Q: What does PBE give for CsCuCl2 (Cmcm)?
A: The V/N is 28.5 A^3/atom.

Experiment gives unstrained ZnGeN2 (Pna21) a volume of 11.40 Å³/atom (diffraction).
Task: estimate the LDA result for orthorhombic ZnGeN2 (Pna21) (+1.5% biaxial strain in the (001) plane).
Answer: V/N 11.4 A^3/atom

Experiment gives unstrained AlN (P63mc) a volume of 10.43 Å³/atom (diffraction).
Q: What does PET-MAD-S 1.6 (machine-learned potential) give for 3C-AlN ((111) plane strained biaxially by +1.5%)?
A: The V/N is 10.7 A^3/atom.

Task: estimate the AM05 result for intermetallic PtCuAl₃ (#156) ((0001) plane strained biaxially by +2%).
Answer: V/N 15.8 A^3/atom

Task: estimate the MACE-MPA-0+D3(BJ) (machine-learned potential) result for In₈Se₇S (#156).
Answer: V/N 29.8 A^3/atom

Q: What does PBE+D3(BJ) give for the tantalum molybdenum oxide Ta₂Mo₂O₁₁ (#166)?
A: The V/N is 15.7 A^3/atom.

Task: estimate the r2SCAN result for LiAgCl2 (R-3m) (-1% uniaxial strain along [0001]).
Answer: V/N 19.2 A^3/atom

Measurements on unstrained ZnSiO3 (C2/c) find a volume of 11.05 Å³/atom (diffraction).
Task: estimate the MACE-MPA-0 (machine-learned potential) result for ZnSiO3 (R32) (-1% biaxial strain in the (0001) plane).
Answer: V/N 9.0 A^3/atom

Experimentally, unstrained BN (P63/mmc) has a volume of 9.04 Å³/atom (diffraction).
Q: What does rev-vdW-DF2 give for h-BN (#194) ((0001) plane strained biaxially by +2%)?
A: The V/N is 9.3 A^3/atom.

Q: What does PBEsol give for FeGaO3 (R32) (remark: not the ground state)?
A: The V/N is 9.9 A^3/atom.

Q: What does r2SCAN+D3(BJ) give for WTe2 (Pmn21) (-2% uniaxial strain along [010])?
A: The V/N is 25.8 A^3/atom.

Task: estimate the MACE-MPA-0+D3(BJ) (machine-learned potential) result for Sn2SSe3 (P-3m1) (+1.5% biaxial strain in the (0001) plane).
Answer: V/N 25.5 A^3/atom